Computed values

1. BiP3S6 (space group P21/m): r2SCAN+D3(BJ) cell volume per atom 21.9 Å3/atom
2. AlBN2 (space group Pm), +2% uniaxial strain along [100]: r2SCAN+rVV10 cell volume per atom 9.6 Å3/atom
3. cubic AlPtSi (space group F-43m): r2SCAN+rVV10 cell volume per atom 16.1 Å3/atom
4. tetragonal AgLa5 (space group P4/mmm), biaxial ε_∥ = +2%, (110) plane: HSE12s cell volume per atom 36.6 Å3/atom
5. trigonal Ge2Se10Sn3 (space group P-3m1): LDA cell volume per atom 23.7 Å3/atom
6. rhombohedral MoPt3 (space group R-3m): HSE cell volume per atom 15.1 Å3/atom
7. GePb2Te3 (space group P-3m1), at 4 GPa: optB88-vdW cell volume per atom 30.1 Å3/atom
8. orthorhombic Al3AsInP3 (space group Pmm2): r²SCAN cell volume per atom 22.3 Å3/atom
9. tetragonal hafnium germanate (HfGeO4) (space group I4_1/amd): LDA cell volume per atom 11.3 Å3/atom; vs measured: HfGeO4 (I41/a): volume 10.34 Å³/atom (diffraction)
10. BN (space group Fm-3m): HSE cell volume per atom 5.2 Å3/atom; vs measured: BN (F-43m): volume 5.91 Å³/atom (diffraction)
11. AgSe (space group C2/m): AM05 cell volume per atom 21.3 Å3/atom
12. orthorhombic AuPd (space group Pmma): N12 cell volume per atom 16.1 Å3/atom
13. 3R-tantalum(IV) sulfide (space group R3m), -3% axial strain in the [0001] direction: optPBE-vdW cell volume per atom 19.8 Å3/atom; vs measured: unstrained TaS2 (Fmm2): volume 35.06 Å³/atom (diffraction)
14. monoclinic K2PbS3SeTh (space group Pm): r²SCAN cell volume per atom 29.5 Å3/atom
15. tetragonal In2MgSrZn (space group I-4m2): WC cell volume per atom 25.2 Å3/atom
16. orthorhombic HfIr2Ti (space group Imma): rMS-RPBEl cell volume per atom 16.0 Å3/atom